Calculated properties

cubic CsI3Pb
functional: PET-OMAD-S (machine-learned potential)
bulk modulus: 16 GPa
measured: CsI3Pb (Pnma): bulk modulus = 14 GPa (powder, synchrotron XRD in a diamond anvil cell)

Cu2GeTe4Zn in I-4, #82, +1.6% (001) biaxial strain
functional: GGA-PBEsol
volume: 26.9 A^3/atom

D022 Mn3Ga in I4/mmm
functional: revPBE
average DOS within approximately ±0.2 eV of the Fermi level: 0.802 states/eV per atom
mean Fermi velocity ⟨vF⟩: 2.963 10⁵ m/s
near-EF spin polarization: -49.87 %
largest local magnetic moment (spin contribution): 2.651 μB
measured: ordered moment = 3 μB (powder, for Mn, neutron diffraction)

Sc3Ga2N5 in C2/m, -2.25% biaxial strain in the (100) plane, other dimensions held
functional: PET-OMAD-S+D3(BJ) (machine-learned potential)
strain energy per atom: 17.76 meV per atom
⟨σ∥⟩ (tension positive): -12.86 GPa

Mg3O4Zn in C2/c, #15
functional: rigid-ion Morse (force field)
volume: 9.4 A^3/atom

As3BiSe2Te4 in R3m, #160
functional: optB88-vdW
calculated energy gap: 0.19 eV

CuS2 in Pa-3, -1% uniaxial strain along [111]
functional: GGA-PBEsol
volume: 15.4 A^3/atom
measured: unstrained CuS2 (Pa-3): volume = 16.17 Å³/atom (diffraction)

PbTe in Pm-3m, #221
functional: GGA-PBEsol
crystal density: 9.278 g/cm^3
mean nearest-neighbour distance: 3.389 Å
a-axis length: 3.913 Å
minimum nearest-neighbour distance for Pb: 3.389 Å
measured: PbTe (Fm-3m): density = 8.16 g/cm³ (300 K)